{"formula": "Ta2Te3", "sg": "C2/m", "xc": "vdW-DF-cx", "E_f [eV per atom]": -0.34}
{"formula": "AcTiO3", "sg": "Pm-3m", "xc": "r2SCAN", "E_f [eV per atom]": -3.50}
{"formula": "Sc3AlSi2", "sg": "Immm", "xc": "r2SCAN", "E_f [eV per atom]": -0.72}
{"formula": "In7Ga24AlN32", "sg": "P-43m", "xc": "r2SCANh", "E_f [eV per atom]": -0.53}
{"formula": "Pd5InSe", "sg": "P4/mmm", "xc": "r2SCAN", "E_f [eV per atom]": -0.41}
{"formula": "indium sulfide", "sg": "P61", "xc": "HSE06", "E_f [eV per atom]": -0.67, "measured": "In2S3 (I41/amd): formation enthalpy = -0.74 eV/atom (298 K, thermochemical tables)"}
{"formula": "o-MoRuP", "case": "spin-unpolarized", "xc": "r2SCAN+rVV10", "E_f [eV per atom]": -0.57}
{"formula": "InGe2Sb", "sg": "I-42d", "xc": "PBEsol", "E_f [eV per atom]": 0.11}
{"formula": "LiAgO", "sg": "I4/mmm", "xc": "HSE06", "E_f [eV per atom]": -1.03}
{"formula": "KPtSn2", "sg": "Cmcm", "xc": "r2SCAN", "E_f [eV per atom]": -0.48}
{"formula": "TiSnF6", "sg": "Fm-3m", "xc": "PBE0", "E_f [eV per atom]": -3.11}
{"formula": "K2Nb3Br9", "sg": "C2/m", "xc": "r2SCAN+rVV10", "E_f [eV per atom]": -1.35}
{"formula": "mitrofanovite Pt3Te4", "xc": "vdW-DF-cx", "E_f [eV per atom]": -0.35}
{"formula": "Sc4Te2Se", "sg": "R-3m", "xc": "PBEsol", "E_f [eV per atom]": -1.09}
{"formula": "chrome carbide", "sg": "Cmcm", "xc": "r2SCAN+rVV10", "E_f [eV per atom]": -0.01, "measured": "Cr3C2 (Pnma): formation enthalpy = -81.1 kJ/mol (298 K, adiabatic oxygen combustion calorimetry)"}
{"formula": "Ca2ZnTeO6", "sg": "P21/c", "xc": "r2SCAN", "E_f [eV per atom]": -2.26}
{"formula": "La2CoGaO6", "sg": "R-3", "xc": "r2SCAN+rVV10", "E_f [eV per atom]": -2.84}
{"formula": "LiRhIn4", "sg": "I4/mcm", "xc": "r2SCAN+rVV10", "E_f [eV per atom]": -0.34}
{"formula": "Ba7CdGa32O56", "sg": "C2", "xc": "r2SCAN", "E_f [eV per atom]": -2.24}
{"formula": "La7Ti8RuSb8O48", "sg": "C2", "xc": "r2SCANh", "E_f [eV per atom]": -2.72}
{"formula": "BaPdIn2Si", "sg": "I4mm", "xc": "r2SCAN", "E_f [eV per atom]": -0.59}
{"formula": "Mg2CdTe3", "sg": "Cmc21", "xc": "r2SCAN+rVV10", "E_f [eV per atom]": -0.86}
{"formula": "EuOBr", "sg": "P4/nmm", "xc": "r2SCAN", "E_f [eV per atom]": -2.69}
{"formula": "HfZr2N", "sg": "Cmc21", "xc": "r2SCAN", "E_f [eV per atom]": -1.03}